{"formula": "ordered SnCdSe1.5Te0.5", "sg": "P4/mmm", "xc": "PET-OMAD-S (machine-learned potential)", "E_f [eV/atom]": -0.39}
{"formula": "In1 S1", "sg": "Pnma", "xc": "GGA-PBE", "remark": "doubtful: it includes the strain energy of another functional's geometry", "E_f [eV/atom]": -0.41, "measured": "In1 S1 (Pnnm): formation enthalpy = -138 kJ/mol"}
{"formula": "C1 Pb1 Sn1 Ti1", "sg": "P3m1", "xc": "rev-vdW-DF2", "E_f [eV/atom]": 0.36}
{"formula": "ordered Hf0.5Zr0.5C", "sg": "R-3m", "xc": "SevenNet-0 (machine-learned potential)", "E_f [eV/atom]": -0.93}
{"formula": "I1 N1 Sb4", "sg": "P3m1", "xc": "SevenNet-l3i5 (machine-learned potential)", "remark": "doubtful: it includes the strain energy of another functional's geometry", "E_f [eV/atom]": 0.35}
{"formula": "Au2Bi", "sg": "Fd-3m", "xc": "PET-MAD-S 1.6 (machine-learned potential)", "E_f [eV/atom]": 0.02}
{"formula": "B5 P6 Sc1", "sg": "Amm2", "xc": "PBE+D3(BJ)", "E_f [eV/atom]": 0.19}
{"formula": "t-HfO2", "xc": "LDA", "E_f [eV/atom]": -3.87, "measured": "HfO2 (phase not stated): formation enthalpy = -1094 kJ/mol"}
{"formula": "As1 Cr1 Fe1", "sg": "P-62m", "xc": "r²SCAN", "remark": "not the ground state; doubtful: it includes the strain energy of another functional's geometry", "E_f [eV/atom]": -0.01}
{"formula": "ordered BaHf0.5Zr0.5O3", "sg": "P4/mmm", "xc": "GGA-PBEsol", "E_f [eV/atom]": -3.47}
{"formula": "B2 RuAl", "sg": "Pm-3m", "xc": "PET-OMat-S (machine-learned potential)", "E_f [eV/atom]": -0.63, "measured": "formation enthalpy = -124 kJ/mol (give or take 0.017, by direct synthesis calorimetry)"}
{"formula": "Ag2 Au1 Br3", "sg": "P-3m1", "xc": "PET-OMat-S (machine-learned potential)", "E_f [eV/atom]": -0.25}
{"formula": "Ba2 O9 Sr1 Ti3", "sg": "P-3m1", "xc": "GGA-PBE", "E_f [eV/atom]": -3.11}
{"formula": "Li1 Pb1 Sn1", "sg": "P63/mmc", "xc": "MACE-MPA-0 (machine-learned potential)", "E_f [eV/atom]": -0.10}
{"formula": "C4 Ta2 Ti1 V5", "sg": "P3m1", "xc": "GGA-PBE", "remark": "doubtful: it includes the strain energy of another functional's geometry", "E_f [eV/atom]": -0.52}
{"formula": "Mn1 Ni2 Pt1", "sg": "R-3m", "xc": "vdW-DF", "remark": "not the ground state", "E_f [eV/atom]": -0.04}